* CsYHgSe3 in Cmcm: r2SCAN0 ΔH_f -1.56 eV/atom
* B2 BrCs: LAK ΔH_f -2.03 eV/atom; vs experiment: formation enthalpy -405.8 kJ/mol (298.15 K, evaluated thermochemical data)
* Heusler Pd2TiSn in Fm-3m: BEEF-vdW ΔH_f -0.56 eV/atom
* CdI6Tl4 in P4/mnc: optB86b-vdW ΔH_f -0.64 eV/atom
* Ga4Mn in Im-3m: vdW-DF-cx ΔH_f -0.18 eV/atom
* Al2W3O12 in Pbcn: revPBE+D3 (remark: D3 may have made this false) ΔH_f -2.29 eV/atom
* SiS2-type BeCl2: vdW-DF-cx ΔH_f -1.57 eV/atom; vs experiment: formation enthalpy -117.1 kcal/mol (α', direct combustion of elements)
* L12 Pd3Sn: vdW-DF-cx ΔH_f -0.53 eV/atom
* OsSe2 in Pa-3, on the r2SCAN structure: RPA ΔH_f -0.29 eV/atom; vs experiment: formation enthalpy -120.1 kJ/mol (cubic, 298 K)
* beta-Cs2O4S: r2SCAN meta-GGA ΔH_f -2.04 eV/atom; vs experiment: formation enthalpy -1444.3 kJ/mol (orthorhombic, 298 K)
* Au2Y in I4/mmm: MACE-MPA-0 (a learned potential that was trained on PBE), at its own relaxed structure and not DFT's ΔH_f -0.86 eV/atom; vs experiment: formation enthalpy -253.8 kJ/mol (high-temperature direct synthesis calorimetry)
* geikielite (MgO3Ti) in R-3: DFT (PBE) ΔH_f -2.95 eV/atom; vs experiment: formation enthalpy -1572.8 kJ/mol (geikelite, 298.15 K)
* Pt2Tm in Fd-3m: PBE+D3 ΔH_f -1.09 eV/atom
* double perovskite Ba2MgWO6 in Fm-3m: MS2 ΔH_f -2.84 eV/atom
* O4Os in C2/c: PBE0 ΔH_f -0.81 eV/atom; vs experiment: formation enthalpy -394.1 kJ/mol
* rutile-type F2Zn: vdW-DF-cx ΔH_f -2.34 eV/atom; vs experiment: formation enthalpy -764.9 kJ/mol (298 K)